First-principles data

With GGA-PBE, we obtain for K₂AuAs (space group Cmcm, orthorhombic) (biaxially strained by -2% in the (001) plane) a theoretical bandgap of 1.0 eV.

Calculations on SnGeSb₄S₈ (space group Cm, monoclinic) (keeping the SnGeSb₄Se₈ lattice) with HSE06@PBE yield a theoretical bandgap of 1.1 eV.

With GW (G₀W₀@PBE), we obtain for MgZrO₃ (magnesium zirconate) (space group P4mm, tetragonal) a theoretical bandgap of 3.5 eV.

In the lab, unstrained InGaZnO4 (R-3m) shows a band gap of 3.5 eV (single crystal). With r2SCAN meta-GGA, we obtain for InGaZnO4 (space group R3m) (+1.5% biaxial strain in the (0001) plane, other dimensions held) a theoretical bandgap of 1.7 eV.

With HSE06 hybrid DFT, we obtain for a two-dimensional crystal of GeBi₂STe₃ a theoretical bandgap of 0.6 eV.

With DFT-LDA, we obtain for MoSeTe (space group Pm, monoclinic) (uniaxial strain ε = +0.5% along [001]) a theoretical bandgap of 0.7 eV.

Measurements on unstrained CaS (Fm-3m) find a band gap of 4.43 eV (roughly, an indirect gap between Γ and X, at an unstated temperature). With PBE+D3, we obtain for rock-salt CaS (space group Fm-3m) (-1.5% biaxial strain in the (001) plane) a theoretical bandgap of 2.5 eV.

Calculations on CuAlCr₄S₈ (space group F-43m, cubic) (biaxially strained by +2% in the (111) plane) with PW91 yield a theoretical bandgap of 0.0 eV.